Compound & Symmetry & System & expt. & Theory & Remark & Result \\
\hline
MnFePd & P3m1 & - & - & SevenNet-0 (machine-learned potential) & - & softest optical mode frequency at q = 0 (negative if unstable) 84.94 1/cm \\
HfSiC2 & P63mc & -0.8% biaxial strain in the (0001) plane & - & PET-MAD-S 1.6 (machine-learned potential) & - & strain-induced change in total energy 1.757 meV atom⁻¹; average in-plane stress (σxx + σyy)/2 (tensile > 0) -2.718 GPa \\
Eu2Fe2CoGe5 & Ibam & - & - & PBE+U & - & a 9.842 angstrom; b-axis lattice constant 12.35 angstrom; c 5.800 angstrom \\
Ti3Si3N8 & Pm & - & - & GGA-PBE & - & average of the 4 shortest interatomic distances from the Ti site 1.908 angstrom \\
gamma-SnF2 & P41212 & - & - & GGA-PBEsol & - & εs 17 \\
Al2B4N3As3 & Amm2 & - & - & rev-vdW-DF2 & - & computed Eg (direct) 0.854 eV \\
CsCl-type TiRu & - & under biaxial strain of +1.6% in the (110) plane, other dimensions fixed & - & LDA & - & density of states within about 0.2 eV of the Fermi energy 0.278 states/eV per atom; average electron speed at the Fermi level 6.369 10⁵ m/s \\
HfSn3O8 & Pmmm & under biaxial strain of +4.5% in the (010) plane, other dimensions fixed & - & GGA-PBE & - & strain-induced change in total energy 70.01 meV atom⁻¹; average in-plane stress (σxx + σyy)/2 (tensile > 0) 17.22 GPa \\
ScNbO4 & Cmmm & - & - & GGA-PBE & - & cell volume per atom 12 Å³ per atom \\
ordered Hf0.6Ti0.4Se1.2Te0.8 & P3m1 & - & - & PBE+D3(BJ) & - & formation energy from the elements -1.1 eV/atom \\
ordered GaSe0.5S0.5 & P-6m2 & - & - & r2SCAN+rVV10 & - & cell volume per atom 23 Å³ per atom \\
LiBGeO4 & I-4 & -2.4% (001) biaxial strain & - & GGA-PBE & - & computed Eg (direct) 5.235 eV \\
GaAlO3 & Pmn21 & - & - & PBE+D3(BJ) & doubtful & hole effective mass (harmonic mean over directions) 2.540 m₀ \\
SiGe & P63/mmc & - & - & LDA & doubtful: it includes the strain energy of another functional's geometry & energy relative to the R-3m phase 272.8 meV atom⁻¹ \\
In3NPAs & P3m1 & [0001] axis strained uniaxially by +1.5% & - & GGA-PBE & - & a 4.025 angstrom; c 10.21 angstrom; crystal density 5.380 g/cm3; average nearest-neighbor distance 2.402 angstrom; shortest bond length from N to its first coordination sphere 2.183 angstrom; first-shell N bond distance (max.) 2.395 angstrom \\
orthorhombic LaTiO3 & - & - & volume = 12.52 Å³/atom (diffraction) & CHGNet 0.3.0 (machine-learned potential) & - & cell volume per atom 13 Å³ per atom \\
Pt3CoGeSi3 & Pm & - & - & PET-OMat-S (machine-learned potential) & - & K0 168 GPa \\
Hf2TiSe6 & - & 2D sheet & - & GGA-PBE & - & EA 5.2 eV \\
FeTaSe4 & - & 2D sheet, uniaxial strain of +3.6% parallel to the shortest primitive vector, no Poisson relaxation & - & GGA-PBE & - & average nearest-neighbor distance 2.463 angstrom; z_max − z_min of the atomic positions 3.312 angstrom; shortest bond length from Fe to its first coordination sphere 2.428 angstrom; first-shell Fe bond distance (max.) 2.468 angstrom \\
MoSe2 & - & 2D sheet, under an in-plane biaxial strain of +1% & - & LDA & - & EA 4.1 eV \\
ordered Ga4Sn0.5Ge0.5O8 & P-1 & - & - & GFN1-xTB (tight binding) & without LO-TO splitting & highest optical phonon frequency at Γ 639 1/cm \\
TiWO5 & Pmn21 & -1.5% (100) biaxial strain & - & GGA-PBE & - & hole effective mass (harmonic mean over directions) 2.179 m₀; strain-induced change in total energy 5.099 meV atom⁻¹; average in-plane stress (σxx + σyy)/2 (tensile > 0) -3.880 GPa \\
Sr2MgReO6 & Fm-3m & +6.75% shear strain between [001] and [110] & - & GGA-PBEsol & - & net magnetic moment μ 0.1 μB per atom \\
ordered In0.5Ga0.5N & P4/mmm & pressurized to 20 GPa & - & PBEsol+D3(BJ) & doubtful & density of states within about 0.2 eV of the Fermi energy 0.068 states/eV per atom \\